Simulation summary

crystal; space group; system; observed; functional; remark; average volume per atom [A^3/atom]
Ga4P2AsSb; Amm2; -3% uniaxial strain along [100]; -; GFN1-xTB (tight binding); -; 24
GaTh; No. 62; +0.75% uniaxial strain along [001]; unstrained GaTh (Pnma): volume = 25.58 Å³/atom (diffraction); r2SCAN meta-GGA; -; 26
Ru2Y; No. 194; -; -; SevenNet-0 (machine-learned potential); -; 18
Cu2SnS3; Cc; -; volume = 20.06 Å³/atom (293 K, diffraction); r2SCAN meta-GGA; -; 20
Nb2LiAgO6; No. 146; -; -; SevenNet-0 (machine-learned potential); -; 12
Pt9Re; No. 187; at 3 GPa; -; GFN1-xTB (tight binding); doubtful: it relaxed to a cell whose proportions differ from the given one's by over 8%; 17
Au2La; No. 74; -; -; DFT (PBEsol); -; 23
NbZrN2; No. 74; +1% uniaxial strain along [100]; -; PET-OMat-S (machine-learned potential); -; 12
corundum-type gallium sesquioxide; -; at 1.5 GPa; Ga2O3 (C2/m) at ambient pressure: volume = 10.44 Å³/atom (273 K, diffraction); DFT (PBE); -; 10
GaIn2N3; No. 156; -; -; DFT (PBEsol); -; 14
Li2FBr; No. 59; -; -; DFT (PBE); -; 15
AlGa6Sb7; No. 44; +0.5% biaxial strain in the (001) plane; -; MACE-MPA-0 (machine-learned potential); -; 30
TiZr3Hf3N7; No. 107; -2.4% biaxial strain in the (100) plane; -; DFT (PBE); -; 11
GeSc2Te4; I-4m2; -; -; PET-OMat-S (machine-learned potential); -; 29
zirconium titanate; No. 65; -; -; DFT (PBE); -; 12
TiHfPb2O6; No. 123; -; -; MACE-MPA-0 (machine-learned potential); -; 14
PbBa4O5; No. 139; -; -; SevenNet-0+D3(BJ) (machine-learned potential); -; 21
KF; Fm-3m; -; volume = 19.11 Å³/atom (diffraction); PBE+D4; -; 20
Ru2Gd; No. 227; -; -; DFT (PBEsol); not the ground state; 17
AlIn5As6; No. 156; -; -; DFT (PBE); -; 29
AlBN2; P-3m1; at 1.5 GPa; -; revPBE+D3(BJ); -; 11
AlInN2; No. 156; -; -; DFT (PBEsol); -; 13
GaInS3; No. 12; -0.5% biaxial strain in the (001) plane; -; r2SCAN meta-GGA; -; 22
Cu3Au-type Ni3Pt; -; -; -; DFT (PBE); -; 12
La4PbSb2; I-42d; +0.8% biaxial strain in the (001) plane; -; DFT (PBE); -; 34
CoNi3Fe3Mn; No. 25; at 3 GPa; -; MACE-MPA-0 (machine-learned potential); -; 11
lanthanum lutetium oxide; No. 164; -; -; DFT (PBEsol); -; 14
TaW3S8; Pmm2; -; -; GFN1-xTB (tight binding); -; 17
CuSc2NaO4; No. 12; -; -; WC; -; 12
Al3Cu3Ag2; No. 187; -; -; SevenNet-l3i5 (machine-learned potential); -; 16
Ta5Ge3; I4/mcm; +1.5% biaxial strain in the (001) plane; -; DFT (PBEsol); -; 17
HgZnSTe; P3m1; -0.75% biaxial strain in the (0001) plane; -; r2SCAN meta-GGA; -; 27